Computed values

At the r2SCAN shifted to the HSE06 gap+SOC level, Ag2BiAlS4 in Pmn21 shows a refractive index at long wavelengths of 2.68, an electronic permittivity of 7.16, a refractive index at 589 nm of 3.36, a birefringence at long wavelengths of 0.381, a birefringence at 589 nm of 1.074 and an onset of direct absorption at 1 per μm of 1.99 eV. According to r2SCAN shifted to the HSE06 gap, GdAg2O4 in C2/c has a refractive index at long wavelengths of 2.77, an electronic permittivity of 7.70, a refractive index at 589 nm of 2.43, a birefringence at long wavelengths of 0.276, a birefringence at 589 nm of 0.908 and an onset of direct absorption at 1 per μm of 1.73 eV. According to r2SCAN+rVV10 shifted to the HSE06 gap, CdSnSbP in Cc has a refractive index at long wavelengths of 3.64, an electronic permittivity of 13.2, a refractive index at 589 nm of 4.15, a birefringence at long wavelengths of 0.212, a birefringence at 589 nm of 0.981 and an onset of direct absorption at 1 per μm of 0.79 eV. According to r2SCAN shifted to the HSE06 gap, Zr2OsPtSb2 in I-42d has a refractive index at long wavelengths of 3.89, an electronic permittivity of 15.1, a refractive index at 589 nm of 4.97, a birefringence at long wavelengths of 0.002, a birefringence at 589 nm of 0.056 and an onset of direct absorption at 1 per μm of 2.14 eV. At the r2SCAN+rVV10 shifted to the HSE06 gap level, Li3Ba2USe6 in C2/m shows a refractive index at long wavelengths of 2.37, an electronic permittivity of 5.62, a refractive index at 589 nm of 2.64, a birefringence at long wavelengths of 0.031, a birefringence at 589 nm of 0.046 and an onset of direct absorption at 1 per μm of 2.40 eV. At the r2SCAN+rVV10 shifted to the HSE06 gap level, RbLi2BiCl6 in R-3 shows a refractive index at long wavelengths of 1.76, an electronic permittivity of 3.11, a refractive index at 589 nm of 1.81, a birefringence at long wavelengths of 0.041, a birefringence at 589 nm of 0.046 and a Abbe number of 24. At the r2SCAN shifted to the HSE06 gap level, Am2O2(CO3) in Cmcm shows a refractive index at long wavelengths of 2.01, an electronic permittivity of 4.05, a refractive index at 589 nm of 2.09, a birefringence at long wavelengths of 0.149, a birefringence at 589 nm of 0.181 and a Abbe number of 11. According to r2SCAN+U shifted to the HSE06 gap, GdFePoO6 in P-31c has a refractive index at long wavelengths of 2.11, an electronic permittivity of 4.46, a refractive index at 589 nm of 2.20, a birefringence at long wavelengths of 0.107, a birefringence at 589 nm of 0.123 and an onset of direct absorption at 1 per μm of 3.11 eV. According to r2SCAN shifted to the HSE06 gap, RbCdRhF6 in Imma has a refractive index at long wavelengths of 1.57, an electronic permittivity of 2.45, a refractive index at 589 nm of 1.59, a birefringence at long wavelengths of 0.063, a birefringence at 589 nm of 0.093 and a Abbe number of 27. At the r2SCAN shifted to the HSE06 gap level, Li2SnSiS4 in Cm shows a refractive index at long wavelengths of 2.46, an electronic permittivity of 6.07, a refractive index at 589 nm of 2.68, a birefringence at long wavelengths of 0.218, a birefringence at 589 nm of 0.351 and a Abbe number of 7.6. According to r2SCAN shifted to the HSE06 gap, AcFeN2 in P3121 has a refractive index at long wavelengths of 2.99, an electronic permittivity of 8.91, a refractive index at 589 nm of 3.48, a birefringence at long wavelengths of 0.122, a birefringence at 589 nm of 0.252 and an onset of direct absorption at 1 per μm of 2.58 eV. According to r2SCAN+rVV10 shifted to the HSE06 gap, Rb3Sc3NpS8 in R-3m has a refractive index at long wavelengths of 2.13, an electronic permittivity of 4.53, a refractive index at 589 nm of 2.21, a birefringence at long wavelengths of 0.147, a birefringence at 589 nm of 0.179 and a Abbe number of 19. According to r2SCAN+rVV10 shifted to the HSE06 gap, NiMn2Te2 in Ibam has a refractive index at long wavelengths of 3.85, an electronic permittivity of 14.8, a refractive index at 589 nm of 4.41, a birefringence at long wavelengths of 0.174, a birefringence at 589 nm of 0.436 and an onset of direct absorption at 1 per μm of 1.18 eV. According to r2SCAN shifted to the HSE06 gap, RbKGa2F8 in I-4 has a refractive index at long wavelengths of 1.39, an electronic permittivity of 1.94, a refractive index at 589 nm of 1.40, a birefringence at long wavelengths of 0.004, a birefringence at 589 nm of 0.004 and a Abbe number of 96. At the r2SCAN+U shifted to the HSE06 gap level, CrV2O4 in I41/a shows a refractive index at long wavelengths of 2.50, an electronic permittivity of 6.27, a refractive index at 589 nm of 3.21, a birefringence at long wavelengths of 0.085, a birefringence at 589 nm of 0.036 and an onset of direct absorption at 1 per μm of 2.17 eV. At the r2SCAN+rVV10 shifted to the HSE06 gap level, Ag2TeS in P1 shows a refractive index at long wavelengths of 3.31, an electronic permittivity of 10.9, a refractive index at 589 nm of 3.73, a birefringence at long wavelengths of 0.582, a birefringence at 589 nm of 0.595 and an onset of direct absorption at 1 per μm of 1.23 eV. At the r2SCAN shifted to the HSE06 gap level, MgMoO4 in I41/amd shows a refractive index at long wavelengths of 2.01, an electronic permittivity of 4.02, a refractive index at 589 nm of 2.05, a birefringence at long wavelengths of 0.074, a birefringence at 589 nm of 0.079 and a Abbe number of 30. In experiments on MgMoO4 (C2/m), the refractive index is 1.83 (powder, at 589 nm, middle principal value, grain immersion in white light). At the r2SCAN shifted to the HSE06 gap level, Ba2NiN2 in I4/mmm shows a refractive index at long wavelengths of 2.59, an electronic permittivity of 6.69, a refractive index at 589 nm of 3.20, a birefringence at long wavelengths of 0.390, a birefringence at 589 nm of 0.376 and an onset of direct absorption at 1 per μm of 2.07 eV. According to r2SCAN shifted to the HSE06 gap, sodium aluminum hexahydride (Na3AlH6) in Fm-3m has a refractive index at long wavelengths of 1.72, an electronic permittivity of 2.95, a refractive index at 589 nm of 1.76, a Abbe number of 25, an onset of direct absorption at 1 per μm of 4.82 eV and a theoretical onset above band gap of 1.27 eV. At the r2SCAN+rVV10 shifted to the HSE06 gap level, Rb3YPu2S6 in C2/m shows a refractive index at long wavelengths of 2.12, an electronic permittivity of 4.47, a refractive index at 589 nm of 2.21, a birefringence at long wavelengths of 0.164, a birefringence at 589 nm of 0.226 and an onset of direct absorption at 1 per μm of 2.69 eV. At the r2SCAN+rVV10 shifted to the HSE06 gap level, C19H14FNO2 in P-1 shows a refractive index at long wavelengths of 1.85, an electronic permittivity of 3.41, a refractive index at 589 nm of 1.94, a birefringence at long wavelengths of 0.373, a birefringence at 589 nm of 0.499 and a Abbe number of 10. At the r2SCAN+U shifted to the HSE06 gap level, Zn2MnTaO6 in P1 shows a refractive index at long wavelengths of 2.15, an electronic permittivity of 4.64, a refractive index at 589 nm of 2.23, a birefringence at long wavelengths of 0.153, a birefringence at 589 nm of 0.183 and a Abbe number of 20. According to r2SCAN shifted to the HSE06 gap, LiTiIrSi in F-43m has a refractive index at long wavelengths of 3.86, an electronic permittivity of 14.9, a refractive index at 589 nm of 4.64, an onset of direct absorption at 1 per μm of 2.42 eV, a theoretical onset above band gap of 0.60 eV and an onset of direct absorption at 10 per μm of 2.44 eV. According to r2SCAN shifted to the HSE06 gap, Ca4BiPO in I4mm has a refractive index at long wavelengths of 2.71, an electronic permittivity of 7.33, a refractive index at 589 nm of 3.16, a birefringence at long wavelengths of 0.063, a birefringence at 589 nm of 0.231 and an onset of direct absorption at 1 per μm of 1.90 eV.